Compound; Space group; expt.; Theory; Result
Ga2PTe; R3m; -; r2SCAN+rVV10; "theoretical density 4.91 g/cm^3; energy relative to competing phases 57 meV/atom; cohesive energy Ec 3.43 eV/atom"
trigonal Rb2SiF6; No. 164; -; DFT (r2SCAN); total magnetic moment per atom 0.0 Bohr magnetons per atom
Si: silicon with 1 Li and 1 H added, and 1 Si removed, in charge state −2, structure 03c713; -; -; DFT (r2SCAN); energy referenced to the starting point -0.77 eV
tetragonal Co5Ir3P4(001) surface; No. 115; -; PET-MAD, on a structure that it relaxed and DFT didn't; "N adsorption energy from a machine-learned potential (structure relaxed with the same potential) -0.58 eV; O adsorption energy from a machine-learned potential (structure relaxed with the same potential) 0.47 eV; MLIP adsorption energy difference (N minus O) at MLIP-optimized geometries -1.05 eV"
orthorhombic Rb2Cu7Te2S4; No. 35; -; DFT (r2SCAN); formation energy per atom -0.5 eV/atom
MgBrCl; P-3m1; -; DFT (r2SCAN); optical permittivity ε_opt 2.88
rhombohedral In2Hf4N3(0001) surface; No. 166; -; DFT (r2SCAN); "ΔE‡_diss from H2(g) (r²SCAN) 0.82 eV; r²SCAN transition state energy for dissociative chemisorption of H2 0.82 eV; r²SCAN co-adsorption energy of adjacent H2 fragments 0.10 eV"
hexagonal W2CO2; No. 187; -; DFT (r2SCAN); "theoretical density 11.77 g/cm^3; energy relative to competing phases 37 meV/atom; cohesive energy Ec 7.14 eV/atom; density of states at the Fermi level 0.06 per eV per atom"
rhombohedral Li4NCl; No. 166; -; hybrid DFT (HSE06); calculated band-gap energy 2.8 eV
Rh/1-layer MgS/InP(110) stack; -; -; r2SCAN; electron Schottky barrier 0.668 eV
Li2BeSiO4; I-4; -; DFT (r2SCAN); formation energy per atom -2.8 eV/atom
hexagonal CuTaN2; No. 194; CuTaN2 (delafossite, R-3m): band gap = 1.5 eV (powder, diffuse reflectance); hybrid DFT (HSE06); calculated band-gap energy 1.7 eV